Calculated properties

According to PET-OMat-S (machine-learned potential), WMo₃N₄ [P-3m1] (remark: without LO-TO splitting) has a highest zone-center phonon frequency of 592 cm-1.

According to PBEsol, IrRhPt₆ [P-6m2] has a formation energy of 0.10 eV/atom.

According to PBE+D3(BJ), ZrTiSe₄ [P2/m] has a volume of 22.4 Å³/atom. When it is measured, the volume is 23.13 Å³/atom (diffraction).

At the PBE level, a sheet of InGaS2 (remark: doubtful) shows an electron affinity of 4.44 eV.

According to GFN1-xTB (tight binding), GeSi₃ [Fmm2] (-1% biaxial strain parallel to (100)) has an energy relative to the unstrained cell of 1.997 meV/atom and a mean in-plane stress, positive in tension of -1.347 GPa.

At the PBE level, IrSnO₄ [Cmmm] (+2% biaxial strain parallel to (100)) shows a longest distance from Ir to its first shell of neighbours of 2.053 Å and a strain normal to the (100) plane of -0.677 %.

According to PBEsol, Cs₆ZnSnSe₆ [Cm] has a density of 4.365 g/cm³, a mean distance to the nearest neighbour of 2.903 Å, a lattice constant a of 9.516 Å, a lattice constant b of 14.16 Å, a lattice constant c of 8.454 Å and a β of the conventional cell of 103.7 °.

According to revTPSS, ScIn2GaO6 [R3] has a theoretical smallest direct gap of 2.297 eV.

At the PBE level, Cu2CoAl [P-3m1] (+0.75% uniaxial strain along [0001]) shows a lattice constant a of 2.626 Å, a lattice constant c of 8.434 Å, a density of 7.023 g/cm³, a mean distance to the nearest neighbour of 2.586 Å, a shortest distance from Co to its first shell of neighbours of 2.575 Å and a longest distance from Co to its first shell of neighbours of 2.626 Å.

According to PET-OMat-S (machine-learned potential), PtIr₃GeSi₃ [Pm] has a volume of 15.1 Å³/atom.

According to PBE, MoFe₂B₄ [Immm] has a formation energy of -0.40 eV/atom.

According to PBE, a sheet of BiSbGa2Te6 (+1.5% biaxial strain in its plane) (remark: doubtful) has a hole mass (harmonic mean over directions) of 0.675 m_e.